Zn2SSe (R3m) by PBEsol -> energy relative to the P3m1 phase -3.29 meV/atom
In4LiI5 (#166), on the lattice of Ag4LiI5 by r²SCAN -> average nearest-neighbour interatomic distance 3.027 Å, average of the 6 shortest interatomic distances from the In site 3.116 Å
ordered Cd0.5Zn0.5S0.5Se0.5 (#8) by HSE06 -> theoretical band gap Eg 2.01 eV [expt.: Cd0.5Zn0.5S0.5Se0.5 (wurtzite, P63mc): band gap 2.43 eV (film, 300 K, optical transmission)]
BaIn2Ga2 (#139), +2.4% biaxial strain in the (110) plane by HSE06 (remark: without LO-TO splitting) -> maximum zone-center phonon frequency (no LO-TO splitting) 192 cm-1
PH2F3 (Cmcm), at 2 GPa by optB88-vdW -> theoretical smallest valence-to-conduction band gap at the same k-point 6.393 eV
Ta4AuSiC2 (#187) by mBEEF -> electronic density of states near the Fermi level (within about 0.2 eV) 0.417 states/eV per atom
CsMgN3O6 (#146) by PBE0 -> theoretical band gap Eg 5.52 eV
CaTiZnGa (#216) by LDA -> magnetic moment 0.00 Bohr magnetons per atom
InAl3P3Sb (Pmm2), +3% biaxial strain in the (001) plane by PBEsol -> average volume per atom 24.2 Å3/atom
Ta2SbAsO10 (#81) by HSE12 -> theoretical band gap Eg 4.84 eV
CdSnPAs (I212121), -2% biaxial strain in the (100) plane by HSE06 -> theoretical band gap Eg 0.77 eV
Ti2TaAl5 (#139) by EAM (force field) -> elastic constant C11 102.5 GPa, elastic constant C12 108.9 GPa, elastic constant C13 82.06 GPa, elastic constant C33 89.43 GPa, elastic constant C44 31.86 GPa